Computed values

Q: What does PET-OMat-S (machine-learned potential) give for AlInMgO4 (space group R3m) (under 2 GPa pressure)?
A: The volume is 11.4 Å³ per atom.

Task: estimate the PBE+U result for CoF7RbSn (space group Cmcm).
Answer: net moment 0.00 μB per atom

Q: What does rVV10 give for AlBN2 (space group Pmma) (remark: doubtful)?
A: The hole mass (harmonic mean over directions) is 1.661 m_e.

Q: What does PBE+D3(BJ) give for MoSe2Te2V (space group P3m1)?
A: The energy of formation is -0.47 eV per atom.

Task: estimate the rev-vdW-DF2 result for anatase titanium(IV) oxide.
Answer: volume 11.5 Å³ per atom
Measurements on it find a volume of 11.37 Å³/atom (298 K, diffraction).

Task: estimate the GW (G₀W₀@PBE) result for lonsdaleite (C) (space group P63/mmc).
Answer: calculated smallest direct gap 6.678 eV
Measurements on C (Fd-3m) find a smallest direct gap of 7.06 eV (extrapolated to 0 K, by spectroscopic ellipsometry, on type IIa diamond, or 7.14 eV by another analysis of the spectra).

Q: What does DFT (LDA) give for GaN4ScY2 (space group R-3m)?
A: The calculated smallest direct gap is 1.326 eV.

Q: What does SevenNet-0 (machine-learned potential) give for O6PbSn2Sr (space group P4mm)?
A: The energy of formation is -1.81 eV per atom.

Q: What does DFT-PBEsol give for Pd3Cu (space group Cmmm) (-0.8% biaxial strain in the (001) plane)?
A: The lattice constant a is 5.324 Å, the lattice constant b is 7.603 Å, the lattice constant c is 2.727 Å, the density is 11.51 g/cm³, the mean distance to the nearest neighbour is 2.662 Å and the shortest distance from Cu to its first shell of neighbours is 2.662 Å.

Q: What does DFT-PBE give for AuCuSn2 (space group P-3m1) (+3% biaxial strain parallel to (0001))?
A: The density of states within about 0.4 eV of the Fermi level is 0.351 states/eV per atom.

Task: estimate the TPSS result for PdNi (space group P-6m2) (spins ferromagnetic).
Answer: density of states within about 0.4 eV of the Fermi level 1.609 states/eV per atom, spin polarisation near the Fermi level -72.67 % and largest spin moment on one atom 0.865 μB

Task: estimate the DFT-r2SCAN result for AlN5Sc4 (space group R-3m).
Answer: hole mass (harmonic mean over directions) 0.408 m_e

Task: estimate the non-SCC DFTB (tight binding) result for 19H-carborundum (space group P3m1) (+2% biaxial strain parallel to (10-10)).
Answer: volume 10.9 Å³ per atom
Experiment gives unstrained SiC (P3m1) a volume of 10.34 Å³/atom (diffraction).

Task: estimate the DFT-PBEsol result for ScBiFe2O6 (space group R3) (no spin).
Answer: density of states within about 0.2 eV of the Fermi level 0.951 states/eV per atom

Task: estimate the GW (G₀W₀@PBE) result for tetragonal zirconium(IV) oxide.
Answer: calculated band gap 5.47 eV
When it is measured, the band gap is 5.8 eV (tetragonal).

Task: estimate the MS2 result for CaO6SnTi2 (space group Fm-3m).
Answer: calculated band gap 1.58 eV

Task: estimate the DFT-PBEsol result for InTe (space group Fm-3m) (at 2 GPa).
Answer: density of states within about 0.2 eV of the Fermi level 0.426 states/eV per atom and mean Fermi velocity 10.84 10⁵ m/s

Task: estimate the DFT-r2SCAN result for As2Sn3 (space group Pn-3m).
Answer: calculated band gap 0.00 eV

Q: What does PET-MAD-S 1.6 (machine-learned potential) give for CdF8Sr3 (space group C2/m)?
A: The lowest optical phonon at the zone centre (negative if imaginary) is 81.26 cm⁻¹.

Task: estimate the DFT-PBEsol result for C4NbTa3 (space group Cmmm) (under uniaxial strain of +1.5% in the [001] direction).
Answer: density of states within about 0.2 eV of the Fermi level 0.325 states/eV per atom

Task: estimate the MACE-MPA-0 (machine-learned potential) result for HgTe2Zn (space group P4/mmm).
Answer: energy of formation -0.09 eV per atom

Task: estimate the DFT-PBE result for ZrCrGe2 (space group Immm).
Answer: largest spin moment on one atom 0.250 μB

Q: What does DFT-PBEsol give for α-tungstia (space group P4/nmm) (+1.5% biaxial strain parallel to (001))?
A: The energy relative to the unstrained cell is 8.967 meV/atom and the mean in-plane stress, positive in tension is 7.157 GPa.

Q: What does optB86b-vdW give for YScIn2N4 (space group Pmm2) (+1.6% uniaxial strain along [100], other dimensions held)?
A: The calculated smallest direct gap is 1.337 eV.